compound; symmetry; method; remark; result; measured
Mg3MoN4; I-43m; DFT-r2SCAN; -; ΔHf -0.90 eV atom⁻¹; -
SrAcPt₂P₂; P2₁; DFT-r2SCAN; -; "transport spin polarization (negative if minority spins dominate) 0.0 %; smallest unscreened plasma frequency for any polarisation direction 2.07 eV; maximum plasma frequency over all directions 2.68 eV; ρλ product 27.0 10⁻¹⁶ Ω m²; best-axis ρλ product 23.4 10⁻¹⁶ Ω m²; (ρλ)_max (worst axis) 36.1 10⁻¹⁶ Ω m²"; -
La4AsP3; Pm-3m; r2SCAN+rVV10; -; "volumetric mass density 5.34 g/cc; energy relative to competing phases 4 meV/atom; cohesive energy Ec 5.64 eV atom⁻¹"; -
TaTe4; P4/mcc; DFT-r2SCAN; -; volume per atom 30.3 Å3/atom; TaTe4 (P4cc): volume = 28.89 Å³/atom (diffraction)
Rb₂PdTe₂; Immm; r2SCAN+rVV10; without LO-TO splitting; highest Γ-point phonon frequency 196 cm^-1; -
NaLa3I4; P-3m1; r2SCAN+rVV10; -; ΔHf -1.30 eV atom⁻¹; -
YMg₂; Fd3̄m; linear response in PBEsol; -; electron-phonon interaction constant λ 0.50; -
VMoH₃; P4/nmm; DFT-r2SCAN; -; ΔHf -0.14 eV atom⁻¹; -
CuZnPS4; I-4; DFT-HSE06; -; calculated Eg 3.33 eV; -
HfVInC; P-6m2; DFT-r2SCAN; -; net magnetic moment μ 0.00 Bohr magnetons per atom; -
TiOF2; P4mm; DFT-HSE06; -; calculated lowest direct bandgap 4.93 eV; -
magnesium fluoride (MgF₂); I4₁/amd; DFT-HSE06; -; calculated lowest direct bandgap 9.78 eV; MgF2 (P42/mnm): band gap = 12.2 eV
CuNbO₃; C2/m; DFT-HSE06; -; calculated lowest direct bandgap 2.26 eV; smallest direct gap = 2.09 eV (powder, diffuse reflectance)
ScZrP; Pnma; DFT-r2SCAN; -; "solar absorption efficiency of a flat surface 48 %; Q_LSP (−ε′/ε″) at 633 nm 0.00; optical reflectance for 633 nm light 48 %; polarization contrast in reflectance at 633 nm 7 points; intermediate principal plasma energy normalized to the largest 1"; -
KLi₂Sb; Pmmn; DFT-HSE06; -; calculated Eg 1.54 eV; -
baddeleyite-type titanium dioxide; -; r2SCAN+rVV10; -; "volumetric mass density 4.61 g/cc; energy relative to competing phases 26 meV/atom; cohesive energy Ec 6.89 eV atom⁻¹"; "density = 4.72 g/cm³ (akaogiite); TiO2 (tetragonal): cohesive energy = 1905 kJ/mol (atomization energy at 0 K)"
RbY₂F₇; Cmmm; TASK; -; calculated energy difference ΔEg between the smallest direct and fundamental band gaps in TASK 0.04 eV; -
Zr3Ni3Sb4; I-43d; r2SCAN+rVV10; -; net magnetic moment μ 0.00 Bohr magnetons per atom; -
LiIr₂O₆; R3; DFT-r2SCAN; -; ΔHf -0.96 eV atom⁻¹; -
CsLi2Re3O12; R-3c; DFT-r2SCAN; -; net magnetic moment μ 0.00 Bohr magnetons per atom; -
gadolinium nitride (GdN); Fm3̄m; DFT-r2SCAN; -; "maximum on-site magnetic moment 6.93 μ_B; magnetic polarization J 2.65 T; magnitude of the spin polarization at the Fermi level 100 %; energy by which FM order is favored over the best competing order 10 meV per magnetic atom"; "saturation moment per atom = 3.3 μB (0 K); GdN (Fm-3m): ordered moment = 7 μB (film, 79.4 nm, for Gd, SQUID saturation magnetisation)"
pyrite-type copper disulfide; -; PBEsol with the coupling to phonons; -; electronic specific heat coefficient γ 5.24 mJ/(mol K²); -
CsLi₂BaCl₅; P4/mmm; r2SCAN+rVV10; -; "minimum optical phonon frequency at q = 0 45 cm^-1; highest zone-centre vibrational frequency including the LO shift 417 cm^-1; mean polar phonon frequency 100 cm^-1"; -
platinum dioxide (PtO₂); R3̄m; r2SCAN+rVV10; -; net magnetic moment μ 0.00 Bohr magnetons per atom; -